Fe2SiO4 in Fddd / r2SCAN / volume per atom 10.8 Å^3/atom; vs expt.: Fe2SiO4 (Pnma): volume 10.96 Å³/atom (296 K, diffraction)